Calculated properties

* MgZn7O8 [Cm], interstitial O: r²SCAN with HSE06 band edges (remark: further charges may be stable) emission FWHM at 300 K for electron capture in charge state +1 0.58 eV
* rhombohedral FeBiO3 [R3c], neutral oxygen-site vacancy (VO), O-rich: r²SCAN+U defect formation energy 3.8 eV
* smithsonite (ZnCO3), (10-17)-oriented surface, outermost layer half a plane of ZnO2, subsurface CO and ZnO2, from the bulk band edges: r²SCAN EA 2.9 eV
* hexagonal Cu2MgLa [P63/mmc], neutral lanthanum-site vacancy (VLa), La-rich: r²SCAN unrelaxed defect formation energy 3.31 eV
* tetragonal NaCsTe [P4/nmm], tellurium-site vacancy (VTe): r²SCAN+rVV10 with HSE06 band edges (remark: further charges may be stable) unpaired electron count at charge +2 0.00, unpaired electron count at charge +1 1, unpaired electron count at charge 0 0.00
* β-cristobalite SiO2 [Fd-3m]: r²SCAN V/N 17 A^3/atom [experiment: volume 15.04 Å³/atom (diffraction)]
* cubic ZnCo3C [Pm-3m], neutral zinc-site vacancy (VZn), Zn-rich: r²SCAN defect formation energy 2.2 eV
* monoclinic SrSeO3 [P21/c], nitrogen-for-oxygen substitution (NO), site 4e at 0.35 -0.06 0.77: r²SCAN+rVV10 with HSE06 band edges (remark: further charges may be stable) ZPL of the conduction-band-to-defect transition (initial charge state 0) 3.85 eV, reorganisation energy λ for electron capture by a centre of charge 0 1.22 eV, average phonon energy ⟨ħω⟩ for electron trapping at a defect of charge 0 47 meV, HR factor S, lower limit (e⁻ capture, charge state 0) 25.8, classical ΔEb for nonradiative electron capture at charge 0 1.42 eV, free-to-bound emission peak (radiative electron capture, initial q = 0) 2.63 eV
* triclinic ordered GeSe0.75S0.25(001) [P-1], outermost layer Ge, subsurface Ge and 2 Se, from the bulk band edges: r²SCAN+rVV10 ionization potential (IP) 4.9 eV
* tetragonal Ti3La2Li2O10(103) [I4/mmm], outermost layer half a plane of TiO, subsurface O: r²SCAN specific surface energy 1.2 J/m^2
* orthorhombic BiSbS3(201) [Pnma], outermost layer S, subsurface Bi, from the bulk band edges: r²SCAN+rVV10 EA 4.3 eV
* tetragonal CoCu2Sr2O2S2 [I4/mmm]: r²SCAN hull distance 65 meV atom⁻¹, cohesive energy of the solid 4.64 eV atom⁻¹, mass density 5.38 g/cm^3